Formula & Symmetry & System & experiment & Theory & Remark & Result \\
\hline
Mg2Ge2PSbAs2 & C2 & - & - & DFT (r2SCAN) & - & mean atomic volume 25.5 Å³ per atom \\
Zr₃NbC₄ & Cmmm & Vac(C)⁰ (next to 1 Nb and 5 Zr), pure-element reservoirs, 32-atom supercell & - & hybrid DFT (HSE06) & doubtful: it includes the strain energy of another functional's geometry & formation energy E_f 0.99 eV \\
SrAl₂Te₄ & P4/nbm & - & - & DFT (r2SCAN) & - & electron band mass 0.29 m0 \\
ScAuGa & P6₃/mmc & - & - & PET-OMat-S (machine-learned potential) & - & K_0 100 GPa \\
Pd₅Se & C2/m & - & - & DFT (LDA) & doubtful: it includes the strain energy of another functional's geometry & formation energy -0.05 eV atom⁻¹ \\
(112̄0)-oriented TlCdSbBr₆ surface & P312 & slab thickness = 3.6 Å & - & r2SCAN+rVV10 & - & ionisation energy 6.59 eV \\
CsNaTiO₃ & Cmcm & substitutional vanadium on the Ti site, 1/8 substitution & - & GW (G0W0 from r2SCAN) & - & theoretical width of the largest electronic gap close to E_F 3.301 eV; theoretical energy gap between occupied and unoccupied states 3.301 eV \\
Ba4P2S & I41/amd & N substituting for P, 1 in 8 & - & MS-B86bl & doubtful: it includes the strain energy of another functional's geometry & substitution energy E_sub 2.28 eV \\
Hf₃GeCN & P3̄m1 & - & - & TM & - & density of electronic states g(E) within roughly 0.4 eV on either side of the Fermi level 0.304 states/eV per atom \\
(100)-oriented La₆AgGa surface & I4/mmm & slab thickness = 5.3 Å & - & HSEsol & - & theoretical VBM–CBM gap 0.00 eV \\
(001)-oriented Ba₃Zn₂Ge₄ surface & C2/m & slab thickness = 8.9 Å & - & DFT (r2SCAN) & - & work function Φ 3.34 eV \\
Sc₂ZrIr₉ & P4/mmm & - & - & N12 & - & density of electronic states g(E) within roughly 0.4 eV on either side of the Fermi level 0.910 states/eV per atom \\
(100)-oriented Y₂ScAu surface & Imm2 & slab thickness = 7.1 Å & - & DFT (r2SCAN) & - & density of electronic states g(E) within roughly 0.2 eV on either side of the Fermi level 1.038 states/eV per atom \\
Y5Te & - & (110) film, about 13 Å thick & - & vdW-DF-cx & - & density of electronic states g(E) within roughly 0.2 eV on either side of the Fermi level 1.268 states/eV per atom \\
In₄NP₃ & Pmm2 & Vac(In)⁰ (next to 1 N), 32 atoms per supercell & - & DFT (r2SCAN) & - & maximum displacement of a host atom from its unrelaxed position 0.792 Å \\
(112̄0)-oriented Sr₂CuO₂Br surface & R3̄m & slab thickness = 8.0 Å & - & hybrid DFT (HSE06) & - & theoretical direct gap E_g,dir 3.011 eV \\
Y₆Ge₂As₃Se & P1̄ & Se(Ge)⁰, 36 atoms per supercell & - & r2SCAN+SOC & - & density of electronic states g(E) within roughly 0.4 eV on either side of the Fermi level 0.237 states/eV per atom \\
Ni₅SiSeS & Cmcm & - & - & rev-vdW-DF2 & - & theoretical VBM–CBM gap 0.00 eV \\
SnPt3Se8 & P-3m1 & neutral Pt-on-Se antisite (site 1 of 4), 36-atom cell, from the pure elements & - & r2SCAN+D3(BJ) & - & formation energy E_f 1.11 eV \\
Hf₅Fe₂Au & I4/mcm & Zr(Hf) (14-fold site), 1/20 substitution & - & DFT-PBEsol & - & density of electronic states g(E) within roughly 0.4 eV on either side of the Fermi level 0.908 states/eV per atom \\
strontium orthostannate & P4₂/ncm & Cu(Sn), 1/4 substitution & undoped Sr2SnO4 (Cmce): optical gap = 4.6 eV (roughly, at an unstated temperature, by optical absorption) & hybrid DFT (HSE06) & doubtful: the cells may differ in a second way, such as a distortion that only some of them made, so their differences needn't come from the stated change & theoretical width of the largest electronic gap close to E_F 1.599 eV; theoretical energy gap between occupied and unoccupied states 1.072 eV \\
NiCu2Si & I-4m2 & (100) surface, 9.0 Å film & - & MS-B86bl & doubtful: it includes the strain energy of another functional's geometry & surface energy γ 1.69 J/m2 \\
Y₂ScZn & P4mm & Znᵢ⁰, 32 atoms per supercell & - & DFT (r2SCAN) & - & maximum displacement of a host atom from its unrelaxed position 0.491 Å \\
Ba₂Sr₄TiO₈ & I4/mmm & - & - & OFR2 & doubtful: it includes the strain energy of another functional's geometry & formation energy -2.84 eV atom⁻¹ \\
Ge₂Bi₃SbTe₈ & Pm & - & - & rev-vdW-DF2 & - & electron band mass 0.10 m0 \\
BaMo₂O₆ & P3̄1m & - & - & SOGGA & - & formation energy -2.24 eV atom⁻¹ \\
AcHgO₆I & P312 & Acᵢ⁰, pure-element reservoirs, 27-atom supercell & - & DFT-PBEsol & - & formation energy E_f -3.31 eV \\
Fe₆PtPdNi₄ & P4mm & Ag(Ni) (site 1 of 4), dopant: Ag, 25% & - & TM & - & density of electronic states g(E) within roughly 0.4 eV on either side of the Fermi level 0.736 states/eV per atom; spin polarization near the Fermi level -53.84 %; total spin magnetic moment of the cell 19.29 μ_B; maximum site-projected spin moment 2.843 μ_B \\
Ta₂GaC & R3m & - & - & DFT (r2SCAN) & - & formation energy -0.59 eV atom⁻¹ \\
(001)-oriented strontium zirconate surface & C2/c & slab thickness = 5.5 Å & - & DFT-PBEsol & - & ionisation energy 5.97 eV \\
BaPb3 & R-3m & (0001) surface, 14.2 Å film & - & DFT (LDA) & - & density of electronic states g(E) within roughly 0.2 eV on either side of the Fermi level 0.544 states/eV per atom \\
(0001)-oriented Cu₃Al surface & P6₃/mmc & slab thickness = 8.4 Å & - & hybrid DFT (HSE06) & doubtful & density of electronic states g(E) within roughly 0.2 eV on either side of the Fermi level 0.284 states/eV per atom \\